Compound & Symmetry & Case & measured & Theory & V/N [A^3/atom] \\
\hline
NaS₂V & #164 & - & NaS2V (R3m): volume = 16.98 Å³/atom (diffraction) & GGA-PBE & 18 \\
wurtzite GeSi & #186 & +2.4% biaxial strain in the (0001) plane & - & GGA-PBEsol & 22 \\
otavite (cadmium carbonate) & - & +1.5% biaxial strain in the (10-10) plane & unstrained CdCO3 (R-3c): volume = 11.39 Å³/atom (diffraction) & r2SCAN meta-GGA & 12 \\
BaSb2 & Pa-3 & - & BaSb2 (P21/m): volume = 34.73 Å³/atom (293 K, diffraction) & PET-OMat-S (machine-learned potential) & 48 \\